Compound  Space group  Case  Method  Remark  Result  experimental value
CaCu2Sn2  C2/m, monoclinic  -  PBEsol  -  density of states within about 0.2 eV of the Fermi level 0.365 states/eV per atom; shear modulus (Hill average) 30.61 GPa; Young's modulus (Hill average) 80.18 GPa; Poisson's ratio (Hill average) 0.310; longitudinal speed of sound in a polycrystal 4.133 km/s; transverse speed of sound in a polycrystal 2.170 km/s  -
Mg3Hf5ZrN3  Cm  -  HSE06  -  calculated band gap 0.00 eV  -
Ba2WO5  Pnma, orthorhombic  +2.4% uniaxial strain parallel to [100]  HSE06  -  calculated smallest direct gap 4.348 eV  unstrained Ba2WO5 (Pnma): band gap 3.9 eV (powder, UV-vis diffuse reflectance)
In3AlP3Sb  R3m, rhombohedral  -  SG4  -  volume 26.0 Å³ per atom  -
Mg2Hg2Se3Te  P3m1, trigonal  +2% (0001) biaxial strain, out-of-plane dimension fixed  PBEsol  without LO-TO splitting  top optical phonon 287 cm⁻¹  -
La2PdIrMg4  Amm2  on the lattice of La2PdIrIn4  PBEsol  -  density of states within about 0.2 eV of the Fermi level 0.681 states/eV per atom  -
Ba2Zn2SiAl  P-6m2, hexagonal  in the unit cell of Ba2Zn2SiSn  PBEsol  -  resistivity from phonons at 300 K (in the basal plane) 42.29 μΩ cm; resistivity from phonons at 300 K (along c) 400.1 μΩ cm; electron-phonon coupling constant λ 0.433; electrons' mean free path at 300 K 4.463 nm  -
YSc3C2Se2  P3m1, trigonal  -  PBEsol  doubtful  resistivity from phonons at 300 K (in the basal plane) 56.32 μΩ cm; resistivity from phonons at 300 K (along c) 137.6 μΩ cm; electron-phonon coupling constant λ 0.201; electrons' mean free path at 300 K 10.60 nm  -